DFT results

GeSi2C2Sn (P3m1, no. 156), [1-100], [11-20] shear strain component = +1.8% by DFT-PBEsol (remark: doubtful) → direction-averaged ω_p 3.357 eV
In3Li (Pm-3m, no. 221), in the In3Ga lattice by DFT-PBEsol → direction-averaged ω_p 8.657 eV, orientationally averaged ρλ figure of merit 8.437 10⁻¹⁶ Ω m²
ScPd2Sb (I4/mmm, no. 139) by DFT-PBEsol (remark: doubtful) → direction-averaged ω_p 1.746 eV, ab-plane unscreened plasma frequency 1.728 eV
Ge3C (P3m1, no. 156) by DFT-PBEsol (remark: doubtful) → direction-averaged ω_p 3.562 eV, ab-plane unscreened plasma frequency 4.008 eV, ω_p ∥ c 2.437 eV, out-of-plane (c-axis) ρλ product 45.76 10⁻¹⁶ Ω m²
D022 NbGa3, +1.6% [001] uniaxial strain, lateral dimensions fixed by DFT (r2SCAN) (remark: doubtful) → direction-averaged ω_p 2.159 eV, ω_p ∥ c 2.343 eV
Sr5Al (R32, no. 155) by DFT (r2SCAN) → direction-averaged ω_p 1.902 eV, ab-plane unscreened plasma frequency 1.831 eV, ω_p ∥ c 2.037 eV, orientationally averaged ρλ figure of merit 30.20 10⁻¹⁶ Ω m², product of resistivity and electron mean free path in the ab plane 34.40 10⁻¹⁶ Ω m², out-of-plane (c-axis) ρλ product 24.27 10⁻¹⁶ Ω m²
ZrIrAuZn (I-4m2, no. 119) by DFT (r2SCAN) (remark: doubtful) → direction-averaged ω_p 1.671 eV, ω_p ∥ c 1.378 eV, product of resistivity and electron mean free path in the ab plane 68.94 10⁻¹⁶ Ω m², out-of-plane (c-axis) ρλ product 72.27 10⁻¹⁶ Ω m²
YTi2Rh3 (P4/mmm) by DFT (r2SCAN) → direction-averaged ω_p 2.994 eV, ab-plane unscreened plasma frequency 3.546 eV, orientationally averaged ρλ figure of merit 19.04 10⁻¹⁶ Ω m², product of resistivity and electron mean free path in the ab plane 13.95 10⁻¹⁶ Ω m², out-of-plane (c-axis) ρλ product 70.67 10⁻¹⁶ Ω m²
L12 Pt3Pd by DFT-PBEsol → direction-averaged ω_p 7.759 eV, orientationally averaged ρλ figure of merit 4.056 10⁻¹⁶ Ω m², Poisson's ratio (Voigt–Reuss–Hill average) 0.378, polycrystalline longitudinal sound velocity 4.342 km s⁻¹, shear sound speed (polycrystalline) 1.926 km s⁻¹, Debye temperature (elastic) 263.1 K
WC-type NbN, [11-20], [1-100] shear strain component = +4.5% by AM05 (remark: doubtful) → direction-averaged ω_p 2.026 eV [measured: NbN (Fm-3m): plasma energy 7.17 eV (film, 295 K, Drude-Lorentz fit to published optical spectra)]